| Formula | Space group | Case | Functional | Remark | Result | experiment |
|---|---|---|---|---|---|---|
| Li4Cd2SiGeO8 | Pm | - | PBEsol | - | lattice constant a 5.102 Å; lattice constant b 6.534 Å; lattice constant c 5.420 Å; density 4.423 g/cm³; mean distance to the nearest neighbour 1.824 Å; β of the conventional cell 90.18 ° | - |
| MnCo₇ | No. 123 | - | PET-OMat-S (machine-learned potential) | - | bulk modulus 119 GPa | - |
| β-sodium thioantimonate | - | at p = 1 GPa | HSE06@PBE | - | theoretical smallest direct gap 3.097 eV | - |
| CuSc₂Al₃O₈ | No. 1 | - | MACE-MPA-0 (machine-learned potential) | doubtful | bulk modulus 166 GPa | - |
| ThSi2 | P6/mmm | - | PBEsol | - | theoretical band gap 0.00 eV | band gap 0 eV (β, a metal, no gap) |
| Ba₂TiSnO₆ | No. 123 | - | PBEsol0 | - | theoretical band gap 3.99 eV | - |
| BaSrRu₂O₆ | No. 44 | - | PBE | - | longest distance from Ru to its first shell of neighbours 2.027 Å | - |
| GeS | - | sheet, +1.6% uniaxial strain in its plane, at right angles to a shortest lattice vector | HSE06@PBE | - | theoretical smallest direct gap 2.164 eV | - |
| TaNbTiVO₈ | No. 8 | - | HSEsol | - | largest spin moment on one atom 1.421 μB | - |
| zinc-blende AlP | F-43m | +1.5% biaxial strain in the (001) plane | RPBE | - | volume 21.6 Å³/atom | - |
| CuAu-I-type GaSb₀.₅As₀.₅ | - | +1.6% biaxial strain parallel to (110) | PBE | - | volume 27.4 Å³/atom | - |
| ZrPd₄AuZn₂ | No. 166 | at p = 5 GPa | r2SCAN | - | volume 15.3 Å³/atom | - |
| W4SSe7 | P3m1 | - | HSE06@PBE | - | theoretical smallest direct gap 1.596 eV | - |
| ordered Hf₀.₂₅Ti₀.₇₅Si₂ | No. 38 | - | PET-OMAD-S (machine-learned potential) | - | shear modulus (Hill average) 96.02 GPa; Young's modulus (Hill average) 232.0 GPa; Poisson's ratio (Hill average) 0.208; longitudinal speed of sound in a polycrystal 7.048 km/s; transverse speed of sound in a polycrystal 4.280 km/s; elastic Debye temperature 578.2 K | - |
| wurtzite CuCl | P63mc | -1% uniaxial strain along [1-100] | PBE | without LO-TO splitting | top optical phonon 248 cm-1 | unstrained CuCl (F-43m): highest zone-centre phonon 166 cm⁻¹ (4.2 K, inelastic neutron scattering) |
| ScAlNb₂O₈ | No. 21 | - | optB88-vdW | doubtful | mean electron mass 0.48 m_e | - |
| La₂Li₃Ag | No. 166 | - | MACE-MPA-0 (machine-learned potential) | - | volume 24.4 Å³/atom | - |
| ZrNbNi₂ | No. 6 | uniaxially strained by -2.4% along [010] | PET-OMAD-S (machine-learned potential) | - | energy relative to the unstrained cell 2.502 meV/atom; uniaxial stress, positive in tension -2.238 GPa | - |
| Ta₂WMoP₄ | No. 25 | uniaxially strained by -0.5% along [100] | r2SCAN | - | longest distance from Mo to its first shell of neighbours 2.466 Å; mean transverse strain 0.133 % | - |
| ordered Ge₀.₅Si₁.₅C₃ | No. 160 | at p = 4 GPa | rev-vdW-DF2 | - | volume 9.8 Å³/atom | - |
| Ca₂ScMnBi₄ | No. 115 | - | r2SCAN | - | density of states within about 0.2 eV of the Fermi level 0.460 states/eV per atom; spin polarisation near the Fermi level -60.04 %; largest spin moment on one atom 4.092 μB | - |
| YPtAl | No. 189 | - | PET-OMat-S (machine-learned potential) | - | volume 19.9 Å³/atom | - |
| VTaTiC₃ | No. 156 | - | PET-OMat-S (machine-learned potential) | - | energy of formation -0.68 eV/atom | - |
| BiSbSeTe₂ | No. 160 | - | r2SCAN+D3(BJ) | - | volume 31.8 Å³/atom | - |